Calculated properties

1. indium pyrosilicate in C2/m, ε_[001] = +1.6%, uniaxial: DFT-PBEsol (remark: doubtful) hole mass (harmonic mean over directions) 2.013 m_e
2. AsLiSSe in Cm: DFT (LDA) formation energy -0.66 eV/atom
3. ordered Sn0.2Ge0.8Se in C2/m, ε_[100] = +1%, uniaxial: MACE-MPA-0 (machine-learned potential) volume 23.7 Å³/atom
4. double perovskite Ba2LuO6Ru, relaxed from R-3: SOGGA (remark: not the ground state) volume 13.9 Å³/atom; vs experimental value: volume = 14.15 Å³/atom (diffraction)
5. WO3 in P-421m, +3% shear strain between [110] and [001]: DFT-r2SCAN mean electron effective mass 0.37 m_e; vs experimental value: unstrained WO3 (P21/c): electron mass = 0.9 m_e (298 K, approximate value)
6. CuSe3ThTl in Cmcm: DFT-HSE06 onset of strong absorption (10 per μm) 3.201 eV, reflectance at 589 nm 24.39 %, refractive index at 589 nm 2.951, extinction coefficient at 589 nm 0.000, refractive index at 193 nm 1.863, extinction coefficient at 193 nm 2.091
7. triclinic CaGe2O5, (001) plane strained biaxially by -0.75%: DFT-r2SCAN energy relative to the unstrained cell 1.306 meV/atom, mean in-plane stress, positive in tension -2.093 GPa
8. CdIrRh6 in P4/mmm, in the unit cell of IrRh6Zn: DFT-r2SCAN mean distance to the nearest neighbour 2.648 Å, mean distance from the Cd site to its 12 nearest neighbours 2.726 Å